When MnTe2 (Pa-3) is measured, the volume is 27.89 Å³/atom (diffraction).
Task: estimate the LDA result for MnTe2 in P63/mmc (remark: not the ground state).
Answer: volume 24.5 Å³ per atom

Task: estimate the r2SCAN-L result for AuNi4Zr in F-43m.
Answer: heat of formation -0.42 eV atom⁻¹